Calculated properties

Compound  Symmetry  Case  experiment  Theory  Remark  Result
BiSbSeTe2  C2/m  sheet, 1L  -  HSE06@PBE  -  electron affinity 4.13 eV
HfTi2TaSi8  Pm  neutral Si vacancy (site 4 of 8), 24-atom cell  -  DFT (PBEsol)  -  average DOS within approximately ±0.4 eV of the Fermi level 0.301 states/eV per atom
Hf2Zr2CN3  R3m  (11-20) surface, 4.8 Å film  -  PET-OMAD-S (machine-learned potential)  -  surface energy per unit area 3.19 J m⁻²
tin oxide SnO2  -  substitutional phosphorus on the oxygen site in a sheet, 12.5% P doping  -  PBEsol+D3(BJ)  doubtful: the cells may be in different spin or electronic states, so their differences needn't come from the stated change  work function φ 6.60 eV
ordered Ga0.25Al0.75P0.25As0.75  Pm  neutral aluminum on the phosphorus site, 32-atom cell, chemical potentials of the pure elements  -  PET-OMat-S (machine-learned potential)  -  defect formation enthalpy ΔHf 3.47 eV
ordered InP0.5As0.5  R3m  substitutional lead on the indium site (next to 1 As and 3 P), 1 out of 14  -  DFT (PBE)  -  a 4.317 Å; average bond length at the dopant site (4 nearest neighbors) 2.761 Å
ordered Sn0.5Si0.5SSe  -  sheet  -  r2SCAN meta-GGA  doubtful: the cell and its end members may not have kept one structure  alloy formation energy referenced to the corresponding SiSSe and SnSSe sheets 50.88 meV/atom
Cd2SnO4  Pbam  -  volume = 12.51 Å³/atom (diffraction)  DFT (PBE)  -  mean atomic volume 13.1 Å³ per atom
HfNbS4  P-3m1  neutral S vacancy (next to 3 Hf), 24-atom cell  -  r2SCAN+D3(BJ)  -  average DOS within approximately ±0.4 eV of the Fermi level 0.496 states/eV per atom
indium gallium aluminum arsenide InGaAlAs3  Imm2  (0 1 0) face, 10.4-Å-thick slab  -  r2SCAN meta-GGA  -  ionization potential 5.24 eV
scandium aluminum tantalum oxide ScAlTa2O8  Imm2  substitutional tungsten on the tantalum site (site 2 of 2), 1 out of 6  -  DFT (PBEsol)  -  net spin magnetic moment per cell 1 μB; maximum local spin moment 0.673 μB
(1 0 0) intermetallic NbW surface  Cmmm  9.7-Å-thick slab  -  DFT (PBE)  -  work function φ 3.85 eV
cobalt nickel silicide CoNi2Si6  Immm  (0 0 1) face, 17.0-Å-thick slab  -  DFT (PBE)  doubtful: it includes the strain energy of another functional's geometry  surface energy per unit area 1.30 J m⁻²
t-Te  -  substitutional iodine impurity, 11.1% I doping, +1% biaxial strain in the (0001) plane  -  PBE+D3(BJ)  -  lattice parameter c 5.875 Å; average bond length at the dopant site (2 nearest neighbors) 3.300 Å; change in average atomic volume -0.434 %
BaCaHf2O6  I-42m  -  -  DFT-LDA  doubtful  directionally averaged hole effective mass (harmonic mean) 1.262 m0
YInGa3Al3N8  Pm  -  -  DFT (PBEsol)  -  heat of formation -0.90 eV/atom